DFT results

Fe3Pt4Ni5 (Amm2, #38), +4.5% biaxial strain in the (010) plane by PBEsol -> spin polarization P close to the Fermi level -51.38 %, largest local spin magnetic moment μ_spin 3.073 Bohr magnetons, strain energy per atom 56.92 meV/atom, mean in-plane normal stress in the tension-positive convention 15.80 GPa
In2CeAs2 (P-3m1, #164) by PBE -> spin polarization P close to the Fermi level 71.25 %, largest local spin magnetic moment μ_spin 1.020 Bohr magnetons
double perovskite Ba2CoMoO6, +2% biaxial strain in the (001) plane, other dimensions held by r2SCAN -> spin polarization P close to the Fermi level -100 %, largest local spin magnetic moment μ_spin 2.719 Bohr magnetons; vs expt.: unstrained Ba2CoMoO6 (Fm-3m): ordered moment = 2 μB (for Co, 4 K, neutron diffraction)
Li2VF6 (P-3m1, #164) by r2SCAN -> spin polarization P close to the Fermi level 100 %, largest local spin magnetic moment μ_spin 1.005 Bohr magnetons
spinel Co2SiO4, -3% biaxial strain in the (001) plane by LDA -> spin polarization P close to the Fermi level -98.86 %, largest local spin magnetic moment μ_spin 2.590 Bohr magnetons; vs expt.: unstrained Co2SiO4 (Pnma): ordered moment = 3.35 μB (single crystal, for Co, 2.5 K, Co2 (4c) site, neutron diffraction)
SrCoNO2 (P4/mmm) by WC (remark: doubtful) -> spin polarization P close to the Fermi level -45.75 %, largest local spin magnetic moment μ_spin 0.511 Bohr magnetons
ZrVN2 (P4/mmm, #123) by PBE (remark: doubtful) -> spin polarization P close to the Fermi level 43.51 %, largest local spin magnetic moment μ_spin 1.106 Bohr magnetons
Fe3CoNi (Fmm2, #42), -2.4% biaxial strain in the (100) plane by PBEsol -> spin polarization P close to the Fermi level -40.31 %, largest local spin magnetic moment μ_spin 2.530 Bohr magnetons, strain energy per atom 4.303 meV/atom, mean in-plane normal stress in the tension-positive convention -2.224 GPa
CeIr3B2 (P6/mmm, #191) by PBE -> spin polarization P close to the Fermi level 44.24 %, largest local spin magnetic moment μ_spin 0.349 Bohr magnetons
lacunar spinel V4AlS8 (F-43m, #216) by r2SCAN (remark: doubtful: the average over energy may be far from the value at the Fermi level itself, and can even change the other way) -> spin polarization P close to the Fermi level -41.29 %
GdCr2Ge2 (I4/mmm, #139) by PBEsol (remark: doubtful) -> spin polarization P close to the Fermi level 42.35 %
LiCr2O4 (Fd-3m) by PBEsol (remark: doubtful) -> spin polarization P close to the Fermi level 98.68 %
Sr2RuNbO6 (P4/mmm) by PBE+rVV10L (remark: doubtful) -> spin polarization P close to the Fermi level -43.56 %
TiVO4 (Pc, #7), +3% biaxial strain in the (010) plane by PBEsol (remark: doubtful: the average over energy may be far from the value at the Fermi level itself, and can even change the other way) -> spin polarization P close to the Fermi level 84.47 %
Li8VO6 (R-3, #148) by PBEsol (remark: doubtful) -> spin polarization P close to the Fermi level 99.64 %
La3Re2O10 (C2/m, #12), -2.25% biaxial strain in the (001) plane by PBE -> spin polarization P close to the Fermi level 7.88 %, largest local spin magnetic moment μ_spin 0.198 Bohr magnetons, strain energy per atom 8.267 meV/atom, mean in-plane normal stress in the tension-positive convention -4.205 GPa
BaCaMn2Bi4 (P4mm), -2% biaxial strain in the (100) plane by PBE (remark: not the ground state) -> spin polarization P close to the Fermi level -10.02 %, largest local spin magnetic moment μ_spin 3.770 Bohr magnetons
full-Heusler VMn2Al by LDA (remark: doubtful: the average over energy may be far from the value at the Fermi level itself, and can even change the other way) -> spin polarization P close to the Fermi level -69.56 %
MnFePtNi (Cmmm, #65), at 4.5 GPa by LDA -> spin polarization P close to the Fermi level -1.47 %, largest local spin magnetic moment μ_spin 2.286 Bohr magnetons
CuFe7C2 (P4/mmm, #123), -1.5% biaxial strain in the (001) plane by LDA -> spin polarization P close to the Fermi level -27.02 %, largest local spin magnetic moment μ_spin 2.925 Bohr magnetons, mean in-plane normal stress in the tension-positive convention -9.248 GPa
Ir (Im-3m, #229) by PBE -> spin polarization P close to the Fermi level -20.34 %, largest local spin magnetic moment μ_spin 0.549 Bohr magnetons, energy relative to fcc 626.2 meV/atom
Ba2VRuO6 (P4/mmm) by LDA (remark: doubtful) -> spin polarization P close to the Fermi level 2.96 %
Sr2Cu3O4Cl2 (I4/mmm, #139) by PBEsol -> spin polarization P close to the Fermi level 8.01 %
MoVN2 (P4/mmm, #123) by PBEsol (remark: doubtful) -> spin polarization P close to the Fermi level 8.37 %, largest local spin magnetic moment μ_spin 0.271 Bohr magnetons
LiMg2Mn3O8 (R3m, #160), -2.4% biaxial strain in the (0001) plane by PBEsol (remark: doubtful: the average over energy may be far from the value at the Fermi level itself, and can even change the other way) -> spin polarization P close to the Fermi level -95.64 %
B2 HfCo by r2SCAN (remark: doubtful) -> spin polarization P close to the Fermi level 63.62 %
Sr2ZrRuO6 (P4/mmm, #123) by PBEsol -> spin polarization P close to the Fermi level 1.28 %
SrVSb2 (I4/mmm, #139), on the lattice of SrVBi2 by PBE (remark: doubtful) -> spin polarization P close to the Fermi level 58.42 %
MnFeCo3Ni3 (P-4m2, #115), +3.6% biaxial strain in the (001) plane, other dimensions held by PBEsol (remark: doubtful) -> spin polarization P close to the Fermi level -26.49 %, strain energy per atom 32.85 meV/atom
SrCaRu2O6 (P4/mmm), at 8 GPa by LDA -> spin polarization P close to the Fermi level 10.46 %
La4Ni3O8 (I4/mmm, #139), +2% biaxial strain in the (001) plane, other dimensions held by PBE -> spin polarization P close to the Fermi level -45.45 %, largest local spin magnetic moment μ_spin 0.592 Bohr magnetons, strain energy per atom 11.92 meV/atom, mean in-plane normal stress in the tension-positive convention 6.756 GPa
CrTiNbN3 (P3m1, #156), -1% biaxial strain in the (0001) plane by PBE -> spin polarization P close to the Fermi level -5.74 %, largest local spin magnetic moment μ_spin 2.349 Bohr magnetons, mean in-plane normal stress in the tension-positive convention -4.883 GPa